Simulation summary

Task: estimate the r2SCAN+rVV10 result for Ge2Sb2Se7 [Cmcm].
Answer: computed electronic band gap 0.9 eV

Q: What does r²SCAN give for CuSi3 [Pmma]?
A: The computed electronic band gap is 0.0 eV.

Q: What does HSE give for Rb2KZrSeClF4 [I4mm]?
A: The computed electronic band gap is 4.8 eV.

Q: What does r²SCAN give for Sr2SnWO6 [Cmc2_1]?
A: The computed electronic band gap is 2.2 eV.

Task: estimate the HSE result for ZrTa2O6 [P2_1/c].
Answer: computed electronic band gap 1.3 eV

Task: estimate the HSE result for L12 HfPt3 [Pm-3m].
Answer: computed electronic band gap 0.0 eV

Q: What does r2SCAN+rVV10 give for Y2Sc2ZrP3 [P2_12_12_1]?
A: The computed electronic band gap is 0.0 eV.

Q: What does GW (G0W0 from r2SCAN) give for Rb2W2O3(O2)4·3H2O [P-1]?
A: The computed electronic band gap is 6.3 eV.

Task: estimate the r2SCAN+rVV10 result for V2O5 [F-43m].
Answer: computed electronic band gap 1.1 eV
Measurements on V2O5 (Pmmn) find a band gap of 2.1 eV.

Task: estimate the HSE result for Ba2BiNbO6 [Fm-3m].
Answer: computed electronic band gap 3.2 eV
Experiment gives Ba2BiNbO6 (double perovskite, R-3) a band gap of 2.8 eV (film, 300 K, UV-vis-NIR absorption).

Task: estimate the HSE result for AgAlS2 [P-4m2].
Answer: computed electronic band gap 2.7 eV
In experiments on AgAlS2 (I-42d), the band gap is 3.13 eV (single crystal, room-temperature gap).

Task: estimate the HSE result for Na15Zr8ClO24 [Cm].
Answer: computed electronic band gap 4.8 eV